DFT results

We ran PET-OMat-S (machine-learned potential) on In3AlGa2N6 (space group P31m) and found that its volume is 14 Å³ per atom.

When Hf2TiN3 (space group Immm) is calculated with DFT-PBEsol, the volume is 11 Å³ per atom.

When CsAuZrN$_{2}$ (space group P$\bar{4}$m2) is calculated with MACE-MPA-0 (machine-learned potential), the volume is 22 Å³ per atom.

In experiments on LuN (Fm-3m), the volume is 13.53 Å³/atom (diffraction). When B1 LuN is calculated with SevenNet-l3i5 (machine-learned potential), the volume is 13 Å³ per atom.